Calculated properties

In the lab, Cl3 H3 N1 Sc1 (P-1) shows a volume of 17.13 Å³/atom (diffraction). With r2SCAN, we obtain for Cl3 H3 N1 Sc1 in P-1 an average volume per atom of 17 Å³ per atom.

With r2SCAN, we obtain for Ca4 Ge7 O28 Rh1 Zr4 in P1 an average volume per atom of 14 Å³ per atom.